Simulation summary

cubic MgScZrIr [F-43m] | DFT-r2SCAN | unit cell dimension a 6.700 angstrom | mass density 7.790 g/cm3 | mean nearest-neighbour distance 2.901 angstrom | minimum distance between any two atoms 2.901 angstrom
Ga2Ti2O7 [P21/c], (010) surface, 14.7 Å film | WC | calculated lowest direct band-gap energy E_dir 3.039 eV
orthorhombic MgCdSSe(010) surface [Pmc21], 21.5 Å thick | PET-OMAD-S+D3(BJ) (machine-learned potential) | specific surface energy 0.57 J/m2
orthorhombic Nb8Ir(010) surface [Fmmm], 9.7 Å thick | DFT-PBEsol | work function 4.01 eV
Cu3Sn [P63/mmc], Al substituting for Cu, 1 in 18 | DFT-r2SCAN | DOS near E_F (about ±0.4 eV) 0.231 states/eV per atom
cubic CaAlF6(001) surface [Fm-3m], 4.0 Å thick | DFT-PBEsol | work function 8.91 eV
YScVAsO8 [I-4m2] | DFT-HSE06 | E_form -2.78 eV atom⁻¹
orthorhombic LiNiPO4 [Cmcm] | DFT-r2SCAN | maximum spin magnetic moment on a single atom 1.722 μ_B; vs experimental value: LiNiPO4 (Pnma): ordered moment 2.2 μB (for Ni, give or take 0.2, at 5 K, by neutron diffraction, on a single crystal)
trigonal ZrPtSe2Te2 [P-3m1], neutral selenium-on-tellurium antisite defect (SeTe), 24-atom supercell, referenced to the pure elements | r2SCAN-L (remark: doubtful: it includes the strain energy of another functional's geometry) | formation energy E_f -0.11 eV
orthorhombic Cs4Au2AsP [Amm2] | DFT-PBEsol | calculated band gap 0.69 eV
monoclinic U3Cu4Ge4 [C2/m] | DFT-r2SCAN | DOS near E_F (about ±0.4 eV) 0.743 states/eV per atom | spin polarization near the Fermi level 73.53 % | maximum spin magnetic moment on a single atom 2.402 μ_B
cubic CsInBr3(110) surface [Fm-3m], 12.1 Å thick | DFT-HSE06 | specific surface energy 0.10 J/m2
monoclinic IrAsTe(110) surface [P21/c], 13.1 Å thick | HISS+SOC (remark: doubtful: it includes the strain energy of another functional's geometry) | specific surface energy 1.75 J/m2
tetragonal Hf4PtPd [P4/mmm], titanium incorporated on the hafnium sublattice (TiHf) (next to 9 Hf, 1 Pd and 4 Pt), Ti doping level: 12.5% | DFT-HSE06 | DOS near E_F (about ±0.4 eV) 0.495 states/eV per atom
La2Mn2O3Se2 [I4/mmm], (100) surface, 8.1 Å film | DFT-HSE06 (remark: not the ground state) | DOS near E_F (about ±0.2 eV) 0.071 states/eV per atom | spin polarization near the Fermi level 97.79 % | maximum spin magnetic moment on a single atom 4.173 μ_B
monoclinic La2ZnPtO6 [C2/m], lithium incorporated on the zinc sublattice (LiZn), on 1 of 4 sublattice sites | DFT-r2SCAN | substitution energy -0.14 eV
trigonal In6N2P3As [P3m1], sulfur incorporated on the nitrogen sublattice (SN) (site 2 of 2), on 1 of 8 sublattice sites | r2SCAN+rVV10 (remark: doubtful: the moment doesn't fit the electron count, so bands are partly filled on this k-mesh) | total spin magnetic moment of the cell 0.778 μ_B | maximum spin magnetic moment on a single atom 0.054 μ_B
Ge8SSe3Te4 [Pm], neutral S-on-Ge antisite (site 4 of 8), 32-atom cell, from the pure elements | SevenNet-l3i5 (machine-learned potential) (remark: doubtful: it includes the strain energy of another functional's geometry) | formation energy E_f 1.15 eV
triclinic Cd2As2O7 [P-1] | r2SCAN0 | calculated band gap 4.69 eV
LiTlSe2 [I-42d], (110) surface, 4.2 Å film | DFT-r2SCAN | CBM depth below vacuum 4.35 eV
Y2Ge2Bi [P4/mbm], neutral Y-on-Bi antisite, 30-atom cell | DFT-r2SCAN | mean outward relaxation of the nearest neighbours around the defect -0.213 angstrom | largest host-atom relaxation distance 0.441 angstrom
monoclinic CoRuCu10 [Cm] | HSE12 (remark: doubtful: the reference from which the result counts may be unsound) | energy relative to the composition-weighted average of CoCu5 and RuCu5 in their Amm2 forms 15.39 meV/atom
trigonal Zr3C2N(10-10) surface [P-3m1], 11.4 Å thick | r2SCAN+SOC | specific surface energy 3.80 J/m2
tetragonal ZrPd2Ag(110) surface [P4/mmm], 4.8 Å thick | DFT-r2SCAN (remark: doubtful) | work function 4.18 eV